First-principles data

According to r2SCAN meta-GGA, Al4AsP3 (Pmm2) has a mean electron mass of 0.31 m_e.
At the HISS level, BaZnO2 (P3_121, no. 152) shows a computed smallest direct gap of 4.724 eV.
At the PET-OMat-S (machine-learned potential) level, Ba2PbSnSe3S (Pm, no. 6) (remark: without LO-TO splitting) shows a top optical phonon of 183 cm-1.
According to HSE06+D3(BJ), CaHgAsCl (R-3m, no. 166) has a volume of 23.9 Å³/atom.
According to DFT (PBEsol), Sc4Co (I4/m, no. 87) (+1% biaxial strain parallel to (100), zero out-of-plane strain) has a computed band gap of 0.00 eV.
At the PET-OMat-S (machine-learned potential) level, Co3Al2B2 (Cmmm, no. 65) shows a volume of 9.8 Å³/atom.
According to HSE06 hybrid DFT, CaZnSn (P6_3mc, no. 186) (under 0.5 GPa) (remark: without LO-TO splitting) has a top optical phonon of 226 cm-1.
At the PET-OMAD-S (machine-learned potential) level, Ag2ZnSnS2Te2 (Fmm2, no. 42) (remark: without LO-TO splitting) shows a top optical phonon of 285 cm-1.
At the r2SCAN+rVV10 level, Sn2HgO2Cl2 (C2/m, no. 12) shows a mean electron mass of 0.55 m_e.
According to HISS+SOC, ordered GaAs0.8Sb0.2 (R3m, no. 160) has a mean electron mass of 0.07 m_e.
According to HSE06+D3(BJ), HfPt2Se5Te (P3m1, no. 156) (-1.6% biaxial strain parallel to (0001)) has a computed band gap of 0.49 eV.
At the HSE06 hybrid DFT level, Ti2Zn2InGa (P-6m2, no. 187) (remark: doubtful: it includes the strain energy of another functional's geometry) shows an energy of formation of -0.22 eV/atom.
At the r2SCAN meta-GGA level, Ti2Pd2LiAg (Amm2, no. 38) shows an energy of formation of -0.32 eV/atom.
According to r2SCAN meta-GGA, GaAl4P2As3 (I-4m2, no. 119) ([110] axis strained uniaxially by +1.5%) has a mean transverse strain of -0.467 %.
At the DFT (PBEsol) level, CuAgZnSiSe4 (I-4, no. 82) shows a shear modulus (Hill average) of 23.15 GPa, a Young's modulus (Hill average) of 62.32 GPa, a highest zone-centre vibration of the computed cell of 391.8 cm⁻¹, an energy of mixing from Cu2ZnSiSe4 and Ag2ZnSiSe4 in the I-42m structure of 6.596 meV/atom, a Poisson's ratio (Hill average) of 0.346 and a longitudinal speed of sound in a polycrystal of 4.247 km/s.
At the r2SCAN meta-GGA level, wurtzite AlSb (P63mc) shows a volume of 29.5 Å³/atom. When AlSb (F-43m) is measured, the volume is 28.86 Å³/atom (diffraction).